Fe1 Ga3 Mg2 (P6_3/mmc, no. 194), neutral Mg_Ga, supercell size: 36 atoms, reference: pure elements by SevenNet-l3i5 (machine-learned potential) => formation energy E_f 0.61 eV
Rb2SiF6 (Fm-3m) by r²SCAN => a 8.386 Å, volumetric mass density 3.526 g/cm3, mean NN distance 1.989 Å, minimum atomic pair distance r_min 1.702 Å; vs measured: a = 8.446 Å (293 K, powder X-ray diffraction), density = 3.332 g/cm³ (293 K)
Ga3 In2 P4 Sb1 (Cm, no. 8) by HSE => calculated largest energy gap near the Fermi level 0.362 eV, calculated HOMO-LUMO energy gap ΔEHL 0.362 eV
pyrochlore Y2V2O7, Ge_V, substitution level 1/8 by GGA-PBEsol => density of states N(E) averaged over approximately EF ± 0.4 eV 0.407 states/eV per atom, electron spin polarization in an energy window around EF 98.00 %, M_tot per cell 7 μB, largest local magnetic moment (spin contribution) 0.910 μB